| compound | space group | case | theory | remark | volume [Å³ per atom] | experiment |
|---|---|---|---|---|---|---|
| FeCo4Pd | P6/mmm | - | PET-OMat-S (machine-learned potential) | - | 12.0 | - |
| trigonal AgF6Ru | P-31c | at 10 GPa | SevenNet-0 (machine-learned potential) | - | 12.1 | - |
| trigonal Pb5S3SnTe3 | P3m1 | +1.2% uniaxial strain along [0001] | DFT (r2SCAN) | - | 30.3 | - |
| Cu2GaAlS4 | I-4 | -3% uniaxial strain along [110] | hybrid DFT (HSE06) | - | 18.5 | - |
| trigonal Hf2NbS3Te3 | P3m1 | - | r²SCAN+D3(BJ) | - | 24.9 | - |
| orthorhombic CoNi4PtW6 | Amm2 | - | DFT-PBEsol | - | 13.3 | - |
| trigonal Pd3SSe4Zr | P3m1 | - | rev-vdW-DF2 | - | 19.4 | - |
| γ-manganese sulfide | P6_3mc | at 1.5 GPa | BLYP | not the ground state | 23.1 | MnS (F-43m) at ambient pressure: volume 21.95 Å³/atom (diffraction) |
| orthorhombic Fe6NiPt5 | Immm | +2% biaxial strain in the (100) plane | DFT (r2SCAN) | - | 13.7 | - |
| tetragonal AlBa2O4 | I4/mmm | - | BEEF-vdW | - | 15.2 | - |
| orthorhombic Ga2In2Sb5Y | Immm | - | MACE-MPA-0 (machine-learned potential) | - | 27.4 | - |
| Pb2Zn2S3Te | Amm2 | - | SG4 | - | 26.8 | - |